Formula & Space group & experiment & Method & Remark & Heat of formation [eV atom⁻¹] \\
\hline
Na2ZnSnSe4 (sodium zinc tin selenide) & I-42m, #121 & - & DFT (PBEsol) & - & -0.68 \\
SrNbO2 & R-3m & - & DFT (r2SCAN) & - & -2.17 \\
CaGa4O7 (calcium gallium oxide) & C2/c, #15 & - & DFT (PBEsol) & - & -2.14 \\
Ti4ZnInN2 & P-6m2 & - & DFT (r2SCAN) & - & -1.18 \\
LiAlO2 & R-3m & LiAlO2 (phase not stated): formation enthalpy = -1188.7 kJ/mol, or -3.0799 eV/atom (298 K) & PBEsol+D3(BJ) & doubtful: it includes the strain energy of another functional's geometry & -2.65 \\
stannite-type SnZnCu2S4 & - & SnZnCu2S4 (I-4): formation enthalpy = -468 kJ/mol (at 298 K, by reaction calorimetry from simple sulphides) & DFT (PBEsol) & - & -0.49 \\
Cs4AuAgAs2 (cesium gold silver arsenide) & C2/m, #12 & - & DFT (r2SCAN) & - & -0.56 \\
intermetallic YCuPdIn & F-43m, #216 & - & WC & doubtful: it includes the strain energy of another functional's geometry & -0.57 \\
intermetallic CaAgIn2 & R3m, #160 & - & PET-OMAD-S (machine-learned potential) & - & -0.29 \\
PdZrGeSi & Pmn21, #31 & - & DFT (r2SCAN) & - & -0.56 \\
SrHgF4 (strontium mercury fluoride) & P4/mmm, #123 & - & DFT (r2SCAN) & - & -2.93 \\
MgAgP (magnesium silver phosphide) & P4/nmm, #129 & - & r2SCAN+rVV10 & - & -0.34 \\